Simulation summary

At the vdW-DF2 level, CaCu (space group R-3m) shows a volume per atom of 27.6 Å³/atom.
According to DFT (PBEsol), W₆PtAl (space group Pm3̄, cubic) has a volume per atom of 15.4 Å³/atom.
According to DFT (PBEsol), Pb₂CdS₃ (space group Immm, orthorhombic) (biaxial ε_∥ = +4.5%, (001) plane) has a volume per atom of 25.0 Å³/atom.
At the r2SCAN meta-GGA level, TlSnI₃ (space group R3̄, rhombohedral) shows a volume per atom of 46.2 Å³/atom.
According to AM05, CuSbTe (space group Pmn21) has a volume per atom of 23.3 Å³/atom.
At the r²SCAN+SOC level, Na₂AgAuTe₂ (space group P6̄m2, hexagonal) shows a volume per atom of 26.5 Å³/atom.
According to r2SCAN meta-GGA, Y₂OS₂ (space group Ibam, orthorhombic) has a volume per atom of 19.4 Å³/atom. In experiments on Y2OS2 (P21/c), the volume is 19.20 Å³/atom (293 K, diffraction).
At the r2SCAN meta-GGA level, Ti₂Co₃Cu (space group R3̄m, rhombohedral) (remark: doubtful: the cells may be in different spin or electronic states, so their differences needn't come from the stated change) shows a volume per atom of 12.8 Å³/atom.
According to SCAN+rVV10, AgAlTe₂ (space group Pmn2₁, orthorhombic) (biaxial ε_∥ = -1.6%, (100) plane) has a volume per atom of 29.6 Å³/atom. In the lab, unstrained AgAlTe2 (I-42d) shows a volume of 29.31 Å³/atom (diffraction).
According to BLYP, MnFeNiGa (space group F4̄3m, cubic) has a volume per atom of 12.5 Å³/atom.
According to r2SCAN meta-GGA, Pt₂CuZn (space group Cmmm, orthorhombic) has a volume per atom of 13.8 Å³/atom.
According to PET-OMat-S (machine-learned potential), BaCu2HfS4 (space group I222) has a volume per atom of 24.5 Å³/atom.
At the r2SCAN meta-GGA level, ordered Cd₀.₄Zn₀.₆Se₀.₂Te₀.₈ (space group R3m, rhombohedral) shows a volume per atom of 29.9 Å³/atom.
According to r2SCAN meta-GGA, Pb2SiGe3 (space group Cm) has a volume per atom of 27.8 Å³/atom.
According to HSE06 hybrid DFT, CsLiSnCl₆ (space group P312, trigonal) has a volume per atom of 32.9 Å³/atom.
According to MACE-MPA-0 (machine-learned potential), Hf₂InN (space group R3m, rhombohedral) has a volume per atom of 16.8 Å³/atom.
At the MACE-MPA-0 (machine-learned potential) level, TiFeNiSi₂ (space group I4̄m2, tetragonal) shows a volume per atom of 13.2 Å³/atom.
At the DFT (PBEsol) level, Ti₃MoCN₃ (space group Pmm2, orthorhombic) shows a volume per atom of 9.6 Å³/atom.
At the r²SCAN+D3(BJ)-ATM level, K₂TiCl₂I₄ (space group C2/m, monoclinic) shows a volume per atom of 34.5 Å³/atom.
At the OFR2 level, Ti₂FeH₂ (space group I4/mmm, tetragonal) shows a volume per atom of 9.2 Å³/atom.
According to AM05, B1 SrO has a volume per atom of 16.9 Å³/atom. In the lab, SrO (Fm-3m) shows a volume of 17.18 Å³/atom (diffraction).
At the WC level, ordered Mg₀.₅Cd₀.₅S₀.₇₅Se₀.₂₅ (space group P3m1, trigonal) shows a volume per atom of 24.4 Å³/atom.
At the TM level, Mn₃MoRu₂ (space group P4/mmm, tetragonal) (remark: doubtful) shows a volume per atom of 13.3 Å³/atom.
According to r2SCAN meta-GGA, Sc₄In₂GaN₇ (space group R3m, rhombohedral) has a volume per atom of 11.5 Å³/atom.